Calculated properties

At the HSE06 level, neutral interstitial strontium in Sr2AuGa4Ge3 (strontium gold gallium germanide) [P-4m2, No. 115] (40-atom cell, from the pure elements) (remark: doubtful: it includes the strain energy of another functional's geometry) shows a formation energy of 2.05 eV.
According to r2SCAN, V4MoWNi2 intermetallic [Cmmm, No. 65] has a volume of 13.2 Å³/atom.
According to r2SCAN, the (10-10) surface of HfZr2Co3 intermetallic [P-3m1, No. 164] (7.7 Å film) has a density of states within about 0.2 eV of the Fermi level of 0.600 states/eV per atom, a spin polarisation near the Fermi level of 14.68 % and a largest spin moment on one atom of 1.463 μB.
At the r2SCAN+rVV10 level, a neutral zinc antisite on the palladium site in SrPdNiZn intermetallic [R3m, No. 160] (32-atom cell) shows a density of states within about 0.4 eV of the Fermi level of 0.480 states/eV per atom.
At the r2SCAN level, In3P2Sb [Cmc21] shows an electron effective mass of 0.04 m_e.
At the r2SCAN+D3(BJ)-ATM level, a substitutional cadmium impurity at the tin site in calcium orthostannate (Ca2SnO4) [Pbam, No. 55] (1 in 4) shows a net spin moment of the cell of 2 μB and a largest spin moment on one atom of 0.292 μB.
According to GAM, HfZr3Se8 [R-3m] has an electron effective mass of 0.43 m_e.
According to OFR2, a neutral selenium vacancy defect (site 1 of 6) in Cd5ZnSe6 (cadmium zinc selenide) [P3m1, No. 156] (36-atom cell, from the pure elements) (remark: doubtful: it includes the strain energy of another functional's geometry) has a formation energy of 3.05 eV.
At the r2SCAN level, the (100) surface of BaZn2Bi2 intermetallic [I4/mmm, No. 139] (5.0 Å film) shows a work function of 3.92 eV.
According to r2SCAN, the (010) surface of silver permanganate (AgMnO4) [P2_1/c, No. 14] (8.3 Å film) has an ionization potential of 6.66 eV.
According to MACE-MPA-0 (machine-learned potential), Ag4SiSe4 [Cm, No. 8] (remark: without LO-TO splitting) has a highest zone-center phonon of 375 cm-1.
According to PET-MAD-S 1.6 (machine-learned potential), ordered Ta0.5Nb0.5Mo5 [C2/m, No. 12] has a formation energy of -0.06 eV/atom.
According to HSE06+D3(BJ), a neutral selenium vacancy defect (site 2 of 3) in TiHfSe3Te [Pm, No. 6] (24-atom cell) has a density of states within about 0.4 eV of the Fermi level of 0.353 states/eV per atom.
According to r2SCAN, neutral interstitial nitrogen in B3N2As [I-4m2, No. 119] (30-atom cell, from the pure elements) has a formation energy of 1.39 eV.
At the PET-OMAD-S (machine-learned potential) level, the (100) surface of Sn4GeTe5 [I4] (14.7 Å film) shows a surface energy of 0.32 J/m2.
At the r2SCAN+SOC level, a neutral gallium antisite on the titanium site (next to 10 Ga and 2 Ti) in Ti3Ga5 intermetallic [Pmmm, No. 47] (32-atom cell, Ga-rich) (remark: doubtful: it includes the strain energy of another functional's geometry) shows a formation energy of 0.92 eV.
According to HSE06, the (100) surface of LaTaGe [P4/nmm] (6.1 Å film) has a work function of 3.42 eV.
According to r2SCAN+D3(BJ), GaAgP2S6 [C2, No. 5] has a formation energy of -0.47 eV/atom.
According to PBEsol+U, ilmenite-type nickel titanate (remark: not the ground state) has a largest spin moment on one atom of 1.736 μB. When it is measured, the ordered moment is 2.25 μB (for Ni).
At the PBEsol level, ordered Ga0.5In0.5As [Pmc2_1, No. 26] shows a volume of 25.5 Å³/atom.
According to BEEF-vdW, the (001) surface of MgFeF4 (magnesium iron fluoride) [C2/c, No. 15] (5.3 Å film) has an ionization potential of 4.87 eV.
According to LDA, the (100) surface of Ti4FeNi intermetallic [Cmmm, No. 65] (8.4 Å film) has a computed band gap of 0.00 eV.
According to optB88-vdW, I substituting for Te in Y4GeBi2Te [P2/m] (1 in 4) has a density of states within about 0.4 eV of the Fermi level of 0.241 states/eV per atom.
According to PBEsol, Ca3In4O9 [R32] has a volume of 13.8 Å³/atom.